With r2SCAN+D3(BJ), we obtain for ordered WS₁.₂₅Se₀.₇₅ (Pm) (+3% biaxial strain in the (001) plane) a calculated band gap of 0.6 eV.
With HSE06@PBE, we obtain for CdSn₂GeO₄ (Cm) a calculated band gap of 1.3 eV.
With HSE06@PBE, we obtain for a sheet of HfW2S3Se3 (+0.5% biaxial strain in its plane) a calculated band gap of 0.8 eV.
With HSE06@PBE, we obtain for ordered In₁.₅Al₀.₅O₃ (R3) (-2.4% uniaxial strain along [0001], other dimensions held) a calculated band gap of 3.2 eV.
With PBE, we obtain for WMoB4 (P-3m1) (+1.2% biaxial strain in the (0001) plane) a calculated band gap of 0.0 eV.
Calculations on Ga₆P₅As (P3m1) with PBEsol yield a calculated band gap of 1.3 eV.
With PBE0, we obtain for ordered Ga₀.₈Al₀.₂Sb₀.₂As₀.₈ (I-4m2) a calculated band gap of 1.8 eV.
Experimentally, unstrained InP (F-43m) has a band gap of 1.35 eV (300 K). With GW (G0W0@LDA), we obtain for zincblende indium monophosphide (-2.25% uniaxial strain along [110], other dimensions held) a calculated band gap of 1.3 eV.
With vdW-DF2, we obtain for alpha-titanium(III) bromide a calculated band gap of 0.0 eV.
In the lab, NaTaO3 (perovskite, Pnma) shows a band gap of 4.0 eV (powder, solid-state synthesis at 850 °C). With HSE06@PBE, we obtain for sodium metatantalate (NaTaO₃) (R-3) a calculated band gap of 6.5 eV.
Calculations on Ti3VSi8 (C222) (+1% biaxial strain in the (001) plane) with LDA yield a calculated band gap of 0.0 eV.
With PBE+D3(BJ), we obtain for MgCdZnTe₃ (P3m1) a calculated band gap of 1.0 eV.
With PBE, we obtain for ordered YSc₁.₅In₀.₅N₃ (Cm) a calculated band gap of 0.5 eV.
Experiment gives unstrained GeS (Pnma) a band gap of 1.6 eV. Calculations on orthorhombic GeS (Pnma) (-1.2% biaxial strain in the (100) plane) with HSE06@PBE yield a calculated band gap of 1.4 eV.
With HSE06, we obtain for Sr2TiN2Br2 (I4/mmm) (at 10 GPa) a calculated band gap of 1.0 eV.
Calculations on Fe₃CoMn₃ (Cm) with PBEsol (remark: doubtful) yield a calculated band gap of 0.0 eV.
When Hf0.5Ti0.5O2 (orthorhombic, Pbcn) is measured, the optical gap is 3.42 eV (film, annealed, indirect allowed transition, XPS Hf:Ti 0.38:0.62, optical absorption). With PBE, we obtain for ordered Hf₀.₅Ti₀.₅O₂ (P2₁) (+1% uniaxial strain along [100], other dimensions held) a calculated band gap of 2.5 eV.
With LDA, we obtain for Zr3Si3N8 (R3) a calculated band gap of 2.3 eV.
With GW (G0W0@PBE), we obtain for TlInClBr (P4mm) (+2% uniaxial strain along [001]) (remark: doubtful: the step to a band edge, which was taken from another method's bands, may not hold here) a calculated band gap of 3.0 eV.
With rSCAN, we obtain for FeB-type YNi (+1.6% biaxial strain in the (001) plane) a calculated band gap of 0.0 eV.
Calculations on tin monocarbide (SnC) (Pmma) with PBEsol yield a calculated band gap of 0.0 eV.
With PBE, we obtain for Sr₂CaTi₂O₇ (I4mm) (+1.5% uniaxial strain along [001]) a calculated band gap of 1.9 eV.
Experimentally, unstrained BiB3O6 (C2) has a band gap of 4.55 eV (single crystal). Calculations on α-BIBO (C2) (-2.4% uniaxial strain along [001]) with GW (G0W0@PBE) yield a calculated band gap of 5.7 eV.
With AM05, we obtain for GaBO₂S (Ima2) (+1.2% shear strain between [010] and [001]) a calculated band gap of 1.6 eV.
With PW91, we obtain for BaSrAl₇Ge (P4mm) a calculated band gap of 0.0 eV.
Calculations on Ga2AlSb3 (P63mc) with PBE (remark: doubtful: the gap is so narrow that the bands may be crossed or inverted) yield a calculated band gap of 0.0 eV.
With PBEsol, we obtain for Li₂MnF₅ (C2/c) (+2% uniaxial strain along [010]) (remark: not the ground state) a calculated band gap of 0.8 eV.
With GFN1-xTB (tight binding), we obtain for ScB₇N₈ (Cm) a calculated band gap of 0.5 eV.
With B3LYP, we obtain for CsBa₂PI₂ (P-6m2) (+3.38% shear strain between [0001] and [11-20]) a calculated band gap of 2.2 eV.
Measurements on Pb0.5Sr0.5TiO3 (alloy) find an optical gap of 3.55 eV (film). Calculations on SrPbTi₂O₆ (Pmm2) with WC yield a calculated band gap of 2.1 eV.
Calculations on ordered ZnSn₀.₅Ge₀.₅O₃ (R3) (-4.5% biaxial strain in the (0001) plane, other dimensions held) with HSE06@PBE yield a calculated band gap of 3.7 eV.
Calculations on MoSeTe (P-6m2) with HSE06 yield a calculated band gap of 1.0 eV.